Formula, Symmetry, Case, measured, Theory, Remark, Bandgap calculated with G0W0 [eV]
tetragonal TbBi2O4Br, "P4/mmm, no. 123", -, -, G0W0 from r²SCAN, 4f levels left out, 2.68
rhombohedral RbBiTe2, "R-3m, no. 166", -, -, G0W0 from r²SCAN, -, 1.77
orthorhombic YAlN2, "Pna2_1, no. 33", -, -, G0W0 from r²SCAN, -, 3.89
trigonal BaMg2Sb2, "P-3m1, no. 164", -, -, G0W0 from r²SCAN, -, 1.72
Sr2TiO4, Pbam, atoms: as cut, "Sr2TiO4 (I4/mmm): band gap = 3.25 eV (powder, photoelectrochemical photocurrent spectrum)", G0W0 from r²SCAN, -, 4.73
tetragonal Y3Sn6N11, "P4bm, no. 100", atoms: as cut, -, G0W0 from r²SCAN, -, 2.07
hexagonal Ba3(BO3)As, "P6_3/mmc, no. 194", -, -, G0W0 from r²SCAN, -, 2.92
trigonal ordered GaTe0.5S0.5, "P3m1, no. 156", -, -, G0W0 from r²SCAN, -, 1.74